Calculated properties

[r2SCAN meta-GGA] Ti₂SiAs [Cmcm, no. 63]: volume = 15.9 Å³/atom
[r2SCAN+rVV10] MoGe3P5 [P63/mmc]: volume = 20.0 Å³/atom
[r2SCAN meta-GGA] B [C2/m, no. 12], NSP calculation: volume = 7.3 Å³/atom; vs experiment: B (R-3m): volume 7.32 Å³/atom (diffraction)
[r2SCAN+rVV10] HgMg₂O₃ [P1̄, no. 2]: volume = 12.1 Å³/atom
[r2SCAN+rVV10] PmP2O6Br [C2/m]: volume = 17.1 Å³/atom
[r2SCAN+rVV10] Ge₂Bi₅ [Imma, no. 74]: volume = 32.7 Å³/atom
[r2SCAN meta-GGA] Tm₂B₃₁C₄ [P3̄m1, no. 164]: volume = 8.0 Å³/atom
[r2SCAN meta-GGA] InNbWN4 [Pmma]: volume = 12.4 Å³/atom
[r2SCAN+U] MoNi₂O₆ [C222, no. 21]: volume = 14.0 Å³/atom
[r2SCAN+rVV10] Sr5Bi6NiO12Br6 [Amm2]: volume = 20.2 Å³/atom
[r2SCAN+rVV10] InGeSb [I4/mmm, no. 139]: volume = 27.1 Å³/atom
[r2SCAN+U] Cu₂Ac₂O₅ [Pbam, no. 55]: volume = 13.5 Å³/atom
[r2SCAN meta-GGA] NbPt3Si [I4/mmm]: volume = 15.7 Å³/atom
[r2SCAN+rVV10] NbFeNiAs [Pmm2]: volume = 14.2 Å³/atom
[r2SCAN+U] CrAl₂Cu₃O₆ [C2/m, no. 12]: volume = 10.3 Å³/atom
[r2SCAN meta-GGA] Ru₂Cd₂O₇ [Fd3̄m, no. 227]: volume = 11.8 Å³/atom
[r2SCAN meta-GGA] VWCr2 [P4/nmm]: volume = 13.9 Å³/atom
[r2SCAN+rVV10] TiTl₄O₄ [P1̄, no. 2]: volume = 19.7 Å³/atom
[r2SCAN meta-GGA] Cr2HfGeSe6 [Fdd2]: volume = 22.8 Å³/atom
[r2SCAN meta-GGA] AlGa₂B₃ [C2/m, no. 12]: volume = 12.6 Å³/atom
[r2SCAN+U] Ni2OsO4 [I41/amd]: volume = 10.3 Å³/atom
[r2SCAN+U] Fe8Ti3O16 [Cmc21]: volume = 11.1 Å³/atom
[r2SCAN+rVV10] BiAl₂Sb [I4̄2d, no. 122]: volume = 30.5 Å³/atom
[r2SCAN meta-GGA] NdMo2O7 [P42/mnm]: volume = 12.8 Å³/atom